Formula; Space group; Case; Method; Calculated energy gap [eV]; observed
rhombohedral ordered In1.5Ga0.5O3; R3, no. 146; -; PBE0@PBE; 3.4; -
Li2TaNbO6; R-3; (11-20) surface, 10.3 Å film; AM05; 3.1; -
tetragonal Hf4PbSrBa2O12; I4/mmm, no. 139; -; DFT-HSE06; 5.3; -
wurtzite CdS; P63mc; (10-10) surface, 10.9 Å film; PBE+D3; 1.4; bulk CdS (wurtzite, P63mc): band gap 2.42 eV (at Γ)
orthorhombic Ti4CSe; F222, no. 22; -; DFT-PBE; 0.0; -
trigonal gallium aluminum antimonide (GaAl2Sb3); P3m1, no. 156; (11-20) face, 6.5 Å thick layer; DFT-HSE06; 0.4; -
ordered Hf0.5Zr0.5Se2; -; 2D sheet; DFT-HSE06; 1.0; -
InP; -; (110) film, about 12 Å thick, with As for the outermost P; BLYP+D3(BJ); 1.1; -
orthorhombic Zr3RhCu2 intermetallic; Cmmm, no. 65; -; DFT-PBEsol; 0.0; -
Pb2SSe; P4/mmm; (110) surface, 12.0 Å film; DFT-PBE; 1.0; bulk PbS0.5Se0.5 (alloy, Fm-3m): band gap 0.33 eV (300 K)
Sn2Ge2SeS3; -; 2D sheet; PBE0@PBE; 1.8; -
orthorhombic ordered CdS0.75Se0.25; Amm2, no. 38; -; PBE+D3; 0.8; -
cubic hafnium phosphide (HfP); Fm-3m, no. 225; -; DFT-r2SCAN; 0.0; -
orthorhombic gallium aluminum arsenide (Ga2AlAs3); Imm2, no. 44; (010) face, 12.1 Å thick layer; DFT (LDA); 0.9; -
Pb3CdSe2Te2; C2/m; -; HSE06@PBE; 0.9; -
rhombohedral gallium aluminum oxide (GaAlO3); R32, no. 155; -; GW (G0W0@PBEsol); 6.3; GaAlO3 (alloy, R-3c): band gap 6.45 eV (film, XPS energy-loss onset)
monoclinic zinc tin oxide (ZnSnO3); C2/m, no. 12; (001) face, 18.0 Å thick layer; HSE06@PBE; 2.7; bulk ZnSnO3 (R-3): optical gap 3.7 eV (at an unstated temperature, by optical absorption)
HgReO3; Pm-3m; -; optB88-vdW; 0.0; -
Ti2CO2; I-4m2; (100) surface, 4.9 Å film; DFT-PBEsol; 0.0; -
Al5In3P2As2Sb4; Cm; -; revPBE; 0.6; -
trigonal Cd3SeTe2; P3m1, no. 156; -; PBE0@PBE; 1.6; -
ScAlN2; Cm; (010) surface, 10.1 Å film; DFT-PBE; 2.5; -
hexagonal TiSiC2; P6_3mc, no. 186; (10-10) face, 5.6 Å thick layer; DFT-PBE; 1.0; -
orthorhombic Ti2N2S; Cmc2_1, no. 36; -; AM05; 1.3; -